DFT results

DFT-r2SCAN predicts that YbP [Fm-3m] has a volume of 22.0 Å³ per atom. Experimentally, YbP (Fm-3m) has a volume of 21.39 Å³/atom (diffraction). DFT-r2SCAN gives SrBi2Nb2O9 [Cmc21] a hole mass (along b) of 3.4 m_e, a hole mass (along a) of 3.7 m_e and a hole mass (along c) of 4.4 m_e. r²SCAN+rVV10 predicts that monoclinic InBi2S4Cl [No. 12] has a bulk over shear modulus of 1.74, a longitudinal sound speed of 3.74 km/s, a transverse sound speed of 2.13 km/s, a mean sound speed of 2.37 km/s, a Debye temperature of 247 K and a minimum lattice thermal conductivity of 0.55 W/(m K). DFT-r2SCAN gives tetragonal Sn3Rh4ScLa2 [No. 115] a volume of 21.8 Å³ per atom.